{"compound": "Na2MnPa2Se6", "space_group": "C2/m", "method": "r2SCAN+rVV10", "m_e* (DOS) [m₀]": 5.2, "electron effective density of states (Nc) at 300 K [cm^-3]": 3e+20, "separation between the lowest conduction band and the next one of the same spin [eV]": 0.03, "density-of-states mass m_d* for holes [m₀]": 18, "valence-band effective DOS at 300 K [cm^-3]": 1.9e+21, "spacing between the uppermost valence band and the next one of like spin [eV]": 0.08}
{"compound": "Mg3Pt", "space_group": "P63cm", "method": "r²SCAN", "bulk modulus [GPa]": 76}
{"compound": "HgIn4Br4", "space_group": "C2/m", "method": "HSE", "calculated electronic band gap [eV]": 1.58}
{"compound": "In7Ga2", "space_group": "P-31m", "method": "r²SCAN", "shortest In–Ga distance [Å]": 2.91, "shortest In–In bond length [Å]": 3.01}
{"compound": "K3InV2O8", "space_group": "P-3m1", "method": "r²SCAN", "distance to the convex hull [meV atom⁻¹]": 0.0, "cohesive energy [eV per atom]": 5.05, "ρ_calc [g/cm^3]": 3.54}
{"compound": "CaIr3Sn2", "space_group": "P6/mmm", "method": "r²SCAN", "λ at the reflectance dip [nm]": 670, "reflectance at the dip minimum [%]": 60}
{"compound": "La2MnNi9", "space_group": "Cmmm", "method": "r²SCAN", "mean atomic volume [Å^3/atom]": 14.3}
{"compound": "Na2Ti(BO3)2", "space_group": "C2/m", "method": "HSE", "calculated E_g (direct) [eV]": 4.11, "calculated energy gap including spin-orbit interaction [eV]": 4.11}
{"compound": "silicon tetrafluoride", "space_group": "I-43m", "method": "r2SCAN+rVV10", "calculated electronic band gap [eV]": 8.80}
{"compound": "Y2Sb", "space_group": "I4/mmm", "method": "r2SCAN+rVV10", "Re(ε) at 633 nm": 4.5, "ε″(633 nm)": 9.2}
{"compound": "Na2ZnSe2", "space_group": "Ibam", "lab value": "band gap = 2.9 eV (powder, diffuse reflectance)", "method": "r²SCAN", "r2SCAN band gap without spin-orbit coupling [eV]": 2.54}
{"compound": "LaMg2In", "space_group": "P4/mmm", "method": "r²SCAN", "shortest La–In distance [Å]": 3.33, "shortest Mg–Mg bond length [Å]": 3.33}
{"compound": "BaSnAsO", "space_group": "P63mc", "method": "HSE", "calculated electronic band gap [eV]": 0.00}
{"compound": "AuInTe", "space_group": "P3m1", "method": "r2SCAN+rVV10", "shortest Au–In distance [Å]": 2.80, "shortest Au–Te distance [Å]": 2.87}
{"compound": "MgMn2O4", "space_group": "P21", "method": "r2SCAN+U", "per-atom electron population of the occupied Mn(3d) states": 4.9, "occupied Mn 3d band center relative to the valence band maximum [eV]": -3.76, "per-atom electron population of the occupied O(2p) states": 5.2, "occupied O 2p band center relative to the valence band maximum [eV]": -3.48}
{"compound": "SrCu2(TeO3)2Cl2", "space_group": "P21", "method": "r²SCAN", "shortest Te–O distance [Å]": 1.88, "shortest Cu–O distance [Å]": 1.93, "shortest Cu–Cl distance [Å]": 2.31, "shortest Sr–O distance [Å]": 2.46}